Calculated properties

Task: estimate the HSE06@PBE result for Na3AgS2 (sodium silver sulfide) [Ibam] (ε_biax = +0.5% in the (001) plane).
Answer: theoretical direct band gap 3.608 eV

Task: estimate the PBE0 result for LaY3O6 [Pm].
Answer: theoretical direct band gap 6.221 eV

Q: What does r2SCAN give for LaScSe3 (lanthanum scandium selenide) [P3m1]?
A: The theoretical direct band gap is 1.835 eV.

Q: What does PBE0@PBE give for CdGeBr6 [R3] (using the CdSnBr6 cell parameters)?
A: The theoretical direct band gap is 3.153 eV.

Q: What does HSE06 give for BaLa3Sb3S [P-6m2] (P = 6 GPa)?
A: The theoretical direct band gap is 1.476 eV.

Task: estimate the PBE result for Ga8P7Sb [Cm].
Answer: theoretical direct band gap 0.269 eV

Q: What does PBEsol give for K2TiCl6 [P21/c] (on the lattice of K2SnCl6)?
A: The theoretical direct band gap is 2.302 eV.

Task: estimate the PW91 result for Al4Ga3P5As2 [R3m].
Answer: theoretical direct band gap 1.175 eV

Q: What does PBE give for Föppl-structure lithium peroxide?
A: The theoretical direct band gap is 2.129 eV.
In the lab, LiO (P63/mmc) shows an optical gap of 3.0 eV (powder, 295 K, UV/Vis diffuse reflectance).

Q: What does r2SCAN give for ordered PbI0.25Br1.75 [Cm]?
A: The theoretical direct band gap is 3.049 eV.

Q: What does PW91 give for GeSi2O6 [C222] (P = 6 GPa)?
A: The theoretical direct band gap is 4.933 eV.

Task: estimate the PBE result for ordered Mg0.5Zn0.5O [P3m1] (ε_biax = +1.5% in the (0001) plane).
Answer: theoretical direct band gap 1.702 eV
Measurements on Mg0.5Zn0.5O (alloy, P63mc) find a band gap of 4.5 eV (film).